DFT results

At the r2SCAN level, BaMg2Sb2 (space group P-3m1) shows a calculated smallest valence-to-conduction band gap at the same k-point of 1.967 eV. Experiment gives InAs (F-43m) at ambient pressure a volume of 27.79 Å³/atom (diffraction). At the LDA level, indium(III) arsenide (at 3 GPa) shows a volume per atom of 26.4 Å³ per atom. At the PET-OMAD-S (machine-learned potential) level, ZrHf3N4 (space group P4/mmm) shows a GH of 151.8 GPa, a Young's modulus E in the Hill approximation of 381.4 GPa, a c11 of 451.8 GPa, a c12 of 226.8 GPa, a c13 of 104.6 GPa and a c33 of 577.0 GPa. According to PBEsol, GaInScN3 (space group P3m1) (+1.5% biaxial strain in the (0001) plane) has a GH of 92.03 GPa, a Young's modulus E in the Hill approximation of 236.6 GPa, a c11 of 336.8 GPa, a c12 of 124.6 GPa and a c13 of 90.99 GPa. Measurements on SnTe (rock salt, Fm-3m) at ambient pressure find a zone-centre TO phonon of 3.2 meV (4 K). According to PBE, β-tin monotelluride (at 6 GPa) (remark: without LO-TO splitting) has a top zone-centre optical mode of 67 cm⁻¹. At the optB88-vdW level, cubic BAs (space group F-43m) (-0.75% uniaxial strain along [110]) shows a strain energy of 0.725 meV/atom and a uniaxial stress (+ tensile, − compressive) of -2.203 GPa. According to LDA, strontium sulphide (space group Fm-3m) (on the lattice of BaS) has an electron effective mass of 0.46 m_0. At the PBEsol level, calcite (calcium carbonate) (+1.6% biaxial strain in the (0001) plane) shows a lattice strain perpendicular to the (0001) planes of -2.201 %.